| crystal | symmetry | system | measured | method | remark | result |
|---|---|---|---|---|---|---|
| rock-salt KCl | Fm-3m | -2.4% biaxial strain in the (001) plane | - | PBE+D3(BJ) | - | ΔE vs. the undeformed cell 6.306 meV/atom; average in-plane stress (tensile positive) -1.460 GPa |
| cubic AgMo3 | Pm-3m, no. 221 | - | - | PET-OMAD-S (machine-learned potential) | - | ΔEf 0.4 eV atom⁻¹ |
| cubic Al4PN3 | P-43m, no. 215 | - | - | DFT-PBE | - | lowest q = 0 optical phonon frequency ν_opt (minus sign if imaginary) 239.5 1/cm |
| FeO | Fm-3m | started as rocksalt | ordered moment 4.03 μB (for Fe, for the composition Fe₀.₉₉O, at 8 K, by neutron diffraction, on a powder) | DFT-PBE | - | mean density of states in a window of roughly ±0.2 eV centred on EF 0.680 states/eV per atom; spin polarization near the Fermi level -99.42 %; largest on-site spin moment 3.618 Bohr magnetons |
| trigonal CdZn5O6 | P3m1, no. 156 | -1.5% (0001) biaxial strain, out-of-plane dimension fixed | - | HSE06@PBE | - | calculated band gap 1.7 eV |
| Ba3HfZr2O9 | P4/mmm | - | - | MACE-MPA-0 (machine-learned potential) | - | Hill-averaged shear modulus GH 89.05 GPa; E_Hill 223.7 GPa; νH 0.256; longitudinal wave velocity of the polycrystalline aggregate 6.383 km/s; polycrystalline shear wave velocity 3.656 km/s; Debye temperature (elastic) 487.8 K |
| tetragonal CdPbS2 | P4/mmm, no. 123 | - | - | DFT-PBEsol | - | ΔEf -0.2 eV atom⁻¹ |
| cubic LuGa3 | Pm-3m, no. 221 | - | band gap 0 eV (a metal, no gap) | PW91 | - | calculated band gap 0.0 eV |
| trigonal RuWC2 | P3m1, no. 156 | - | - | DFT-PBE | - | bulk modulus 247 GPa |
| tetragonal In2NP | P-4m2, no. 115 | - | - | HSEsol | - | calculated band gap 0.0 eV |
| hexagonal NbVN2 | P-6, no. 174 | +3% (0001) biaxial strain, out-of-plane dimension fixed | - | DFT-PBEsol | - | mean density of states in a window of roughly ±0.4 eV centred on EF 0.212 states/eV per atom; ΔE vs. the undeformed cell 41.30 meV/atom; average in-plane stress (tensile positive) 21.55 GPa |
| cubic CSi7 | P-43m, no. 215 | - | - | DFT-r2SCAN | - | mass density 2.508 g/cm3; mean distance to the closest neighbouring atom 2.130 angstrom; lattice constant a 5.169 angstrom; mean bond length between the C site and its 4 nearest neighbours 2.015 angstrom |
| orthorhombic CaHfO3 | - | biaxially strained by +1.5% in the (100) plane | - | PET-OMat-S (machine-learned potential) | - | volume 13 Å^3/atom |
| trigonal HgZnTe2 | P3m1, no. 156 | - | - | DFT-PBEsol | - | mass density 6.938 g/cm3; mean distance to the closest neighbouring atom 2.685 angstrom; lattice constant a 4.434 angstrom; lattice parameter c 7.326 angstrom; mean bond length between the Te site and its 4 nearest neighbours 2.729 angstrom |
| hexagonal NbSi2 | P6/mmm, no. 191 | - | - | PBE+rVV10L | - | mean density of states in a window of roughly ±0.2 eV centred on EF 0.513 states/eV per atom; total-energy difference E − E_P6422 485.3 meV/atom |
| InGaTe2 | I222 | - | - | DFT-r2SCAN | - | ΔEf -0.3 eV atom⁻¹ |
| trigonal MnVAsP | P3m1, no. 156 | under 3 GPa pressure | - | DFT-PBEsol | - | change in cell volume -2.087 % |
| PbSi4C5 | R3m | -2.4% biaxial strain in the (0001) plane | - | DFT-PBE | without LO-TO splitting | top zone-centre optical mode 929 1/cm |
| alpha-Sr3P2O8 | R-3m | +2% uniaxial strain along [11-20], other dimensions held | - | LAK | - | harmonic mean of the directional hole effective masses 2.232 m₀; ΔE vs. the undeformed cell 2.207 meV/atom; stress along the uniaxial loading direction (positive for tension) 2.974 GPa |
| orthorhombic CdZnSn4O10 | Amm2, no. 38 | - | - | DFT-r2SCAN | - | volume 14 Å^3/atom |
| monoclinic GaIn3O6 | Cm, no. 8 | biaxially strained by +1.6% in the (001) plane | - | DFT (LDA) | - | calculated minimum direct band gap 0.899 eV |
| orthorhombic LiTaO3 | Pnma, no. 62 | - | LiTaO3 (R3c): band gap 4.71 eV (UV absorption edge) | HSE06@PBE | - | calculated band gap 4.5 eV |
| Ba2Mg2CoF10 | C2/m | - | - | PBE+U | - | calculated gap between occupied and unoccupied bands at the sampled k-points (may overestimate the band gap, reported as 0 below 0.1 eV) 3.63 eV |
| trigonal Cd4S3Se | P3m1, no. 156 | biaxially strained by -1% in the (0001) plane | - | GLLB-SC | - | average electron effective mass 0.15 m₀ |
| trigonal Ga4N3P | P3m1, no. 156 | - | - | DFT-PBEsol | - | mass density 5.504 g/cm3; mean distance to the closest neighbouring atom 1.994 angstrom; lattice constant a 3.327 angstrom; lattice parameter c 11.08 angstrom; Ga-site bond distance averaged over the first neighbor shell 1.994 angstrom |
| tetragonal KNaAl2Te4 | I422, no. 97 | - | - | vdW-DF-cx | - | Hill-averaged shear modulus GH 14.89 GPa; E_Hill 37.17 GPa; C11 36.53 GPa; C12 18.33 GPa; C13 11.16 GPa |
| Au4Al5Sn3 | P-42m | on the lattice of Au4Al5Ga3 | - | DFT-PBE | - | mean distance to the closest neighbouring atom 2.592 angstrom; Sn-site bond distance averaged over the first neighbor shell 2.865 angstrom |
| rhombohedral SnSi6C7 | R3m, no. 160 | - | - | DFT-PBEsol | - | calculated minimum direct band gap 2.258 eV |
| monoclinic In4PAs2Sb | Pm, no. 6 | - | - | DFT-HSE06 | doubtful: the step to a band edge, which was taken from another method's bands, may not hold here | calculated band gap 0.0 eV |
| MnNbBr6 | P-31m | - | - | DFT-PBE | - | largest on-site spin moment 4.503 Bohr magnetons |
| tetragonal SbNbO4 | P-4m2, no. 115 | - | - | DFT-PBEsol | - | ΔEf -1.9 eV atom⁻¹ |
| alpha-Bi2Se3 | - | under 1.5 GPa pressure | Bi2Se3 (R-3m) at ambient pressure: highest zone-centre phonon 174.5 cm⁻¹ (single crystal, Raman scattering) | GFN1-xTB (tight binding) | without LO-TO splitting | top zone-centre optical mode 210 1/cm |